1. ordered Cd0.5Zn0.5S [P-4m2], S_{i}^0, 32-atom cell: evGW@r²SCAN calculated widest gap in the density of states around E_F 2.506 eV, calculated HOMO-LUMO gap 2.506 eV
2. alpha-PbO2-type tin dioxide: HISS calculated widest gap in the density of states around E_F 4.371 eV, calculated HOMO-LUMO gap 4.371 eV; vs measured: SnO2 (Pbcn): band gap 3.74 eV (film, optical transmission)
3. Na3Ca3InP4 [P63mc], Al substituting for In, 1 in 4: HISS+SOC calculated widest gap in the density of states around E_F 1.956 eV, calculated HOMO-LUMO gap 1.956 eV
4. K4PdP2S8 [P-1]: HSE06 calculated widest gap in the density of states around E_F 2.853 eV, calculated HOMO-LUMO gap 2.853 eV
5. kusachiite (copper bismuth oxide): WC (remark: not the ground state; doubtful: the moment doesn't fit the electron count, so bands are partly filled on this k-mesh) calculated widest gap in the density of states around E_F 0.457 eV, calculated HOMO-LUMO gap 0.000 eV; vs measured: band gap 1.7 eV
6. ScAlN2 [Pm], P substituting for N (site 3 of 6), 1 in 12: B3PW91 calculated widest gap in the density of states around E_F 1.611 eV, calculated HOMO-LUMO gap 1.611 eV
7. Mg3N2 [Ia-3], Ni substituting for Mg, 1 in 24: r2SCAN calculated widest gap in the density of states around E_F 1.231 eV, calculated HOMO-LUMO gap 1.231 eV; vs measured: undoped Mg3N2 (Ia-3): band gap 2.8 eV
8. HgZn5SeTe5 [Cm], V_{Zn}^0 (site 1 of 5), 36-atom cell: r2SCAN calculated widest gap in the density of states around E_F 1.166 eV, calculated HOMO-LUMO gap 0.000 eV
9. CdIn2SnO6 [R3], Si substituting for In (site 1 of 2), 1 in 6: HSE06 calculated widest gap in the density of states around E_F 2.081 eV, calculated HOMO-LUMO gap 0.000 eV
10. Cs4FeO3 [P-1]: RS-DDH calculated widest gap in the density of states around E_F 2.508 eV, calculated HOMO-LUMO gap 2.508 eV, highest spin magnetic moment among all atomic sites 3.559 μ_B
11. Cd2Sn3ZnO6 [Cm]: HSE06+D3(BJ) calculated widest gap in the density of states around E_F 0.745 eV, calculated HOMO-LUMO gap 0.457 eV
12. KLiMgO2 [C2/m], Li_{K}^0, 30-atom cell: DD-RSH-CAM calculated widest gap in the density of states around E_F 7.053 eV, calculated HOMO-LUMO gap 7.053 eV
13. orthorhombic calcium titanate [Pnma], vanadium atom occupying a titanium lattice site, 1 in 8: HSE06 (remark: doubtful) calculated widest gap in the density of states around E_F 2.538 eV; vs measured: undoped CaTiO3 (Pnma): band gap 3.5 eV (approximate value)
14. AgP2BiS6 [P-1]: HISS calculated widest gap in the density of states around E_F 2.439 eV, calculated HOMO-LUMO gap 2.439 eV; vs measured: band gap 1.7 eV (powder, 295 K, diffuse reflectance)
15. strontium magnesium molybdate [P-1], S_{O} (site 1 of 3), 1 in 24: DD-RSH-CAM calculated widest gap in the density of states around E_F 3.791 eV, calculated HOMO-LUMO gap 3.791 eV; vs measured: undoped Sr2MgMoO6 (P-1): optical gap 2.7 eV (at room temperature, from the onset of optical absorption)
16. CdZn3Te4 [P-4m2], neutral Cd vacancy, 32-atom cell: HSE06 (remark: doubtful: the k-mesh, or the interpolation on it, may be too coarse) calculated widest gap in the density of states around E_F 1.853 eV
17. In5Al2Sb7 [Cm]: OFR2 calculated widest gap in the density of states around E_F 0.215 eV, calculated HOMO-LUMO gap 0.215 eV
18. MoBiF6 [R-3], Bi_{Mo}^0, 32-atom cell: MS-B86bl calculated widest gap in the density of states around E_F 2.076 eV, calculated HOMO-LUMO gap 2.076 eV
19. Al2SiS [I-42d]: HSE06 calculated widest gap in the density of states around E_F 1.785 eV, calculated HOMO-LUMO gap 1.785 eV
20. 2H-silicon carbide [P6_3mc], vanadium atom occupying a silicon lattice site, 1 in 18: r²SCAN+SOC calculated widest gap in the density of states around E_F 1.253 eV, calculated HOMO-LUMO gap 0.000 eV; vs measured: undoped SiC (2H, P63mc): band gap 3.2 eV
21. Rb2ZnPo2 [Ibam], Ga substituting for Zn, 1 in 6: HSE06 calculated widest gap in the density of states around E_F 1.201 eV, calculated HOMO-LUMO gap 0.395 eV, net spin magnetization integrated over the cell 1 μ_B, highest spin magnetic moment among all atomic sites 0.187 μ_B
22. iridium pernitride [P2_1/c]: HSE06 calculated widest gap in the density of states around E_F 1.180 eV, calculated HOMO-LUMO gap 1.180 eV
23. zircon scandium vanadate, W_{Sc}, 1 in 6: r²SCANh calculated widest gap in the density of states around E_F 2.346 eV, calculated HOMO-LUMO gap 0.969 eV, net spin magnetization integrated over the cell 3 μ_B, highest spin magnetic moment among all atomic sites 0.933 μ_B; vs measured: undoped ScVO4 (I41/amd): optical gap 3.49 eV (77 K, lowest band of the luminescence excitation spectrum)
24. TiSn3S4Te4 [Cm], V_{S}^0 (site 3 of 3), 24-atom cell: HISS calculated widest gap in the density of states around E_F 0.522 eV, calculated HOMO-LUMO gap 0.522 eV